Simulation summary

According to HSE06 with spin-orbit coupling, GeSb4Se7 (P-3m1, No. 164) has an E_g(HSE06) − E_g(HSE06+SOC) of 0.15 eV and a band gap calculated using HSE06 without spin–orbit coupling of 0.15 eV.

According to DFT (r2SCAN), the (110) surface of Ca2Pd4Ge3 (Cmce) has a vacuum work function of 3.7 eV.

At the r2SCAN+U level, NaHf2VF11 (C2/m, No. 12) shows a ΔH_f of -3.8 eV/atom.

At the DFT (r2SCAN) level, Sc2ZnS (Cmcm, No. 63) shows a total magnetic moment per atom of 0.0 μB per atom.

At the DFT (r2SCAN) level, cubic barium stannate (Pm-3m, No. 221) (spin-unpolarized) shows a calculated minimum vertical gap between the valence and conduction bands of 2.04 eV. In the lab, BaSnO3 (cubic perovskite, Pm-3m) shows a smallest direct gap of 3.1 eV (single crystal, optical transmission).

According to r2SCAN+rVV10, SrSnS3 (Pnma) has a mean atomic volume of 23 Å3/atom.

According to DFT (r2SCAN), the (1 0 -1) facet of Ba3SrSb2O9 (P-1, No. 2) (remark: perhaps lowered by a distortion) has a γ_surf of 1.1 J m⁻².

According to diffusion Monte Carlo on cohesion (with LDA's fixed nodes, against r2SCAN+rVV10), Rb3BS3 (P21/c) has a DMC correction to the cohesive energy of -0.08 eV/atom.

At the DFT (r2SCAN) level, Th6Mn23 (Fm-3m, No. 225) shows a total magnetic moment per atom of 1.0 μB per atom.

According to DFT (r2SCAN), Rh3AuZn4 (Pmmm, No. 47) has a modulus of elasticity in shear of 73 GPa and a tensile modulus of 193 GPa.

According to r2SCAN+DMFT at 600 K, α′-NaV2O5 has a magnetic-ion contribution to the states at the poorer edge of the DMFT gap (0 if there is no gap or a wide band sets it) of 0.00 %.

According to DFT (r2SCAN), the (131) surface of TbAgGa2 (Cmcm) has a γ_surf of 1.1 J m⁻².

At the DFT-PBEsol level, the (1 3 -1) facet of Mg2Ni7 (C2/m, No. 12) shows a vacuum work function of 4.3 eV.

At the r2SCAN+rVV10 level, SrSbF5 (Pbcm, No. 57) shows a modulus of elasticity in shear of 22 GPa and a tensile modulus of 58 GPa.

According to diffusion Monte Carlo on cohesion (with LDA's fixed nodes, against r2SCAN), CsCO2F (P21/m) has a DMC correction to the cohesive energy of -0.05 eV/atom.

At the hybrid DFT (HSE06) level, Ba(SCN)2 (C2/c) shows a calculated minimum vertical gap between the valence and conduction bands of 5.14 eV.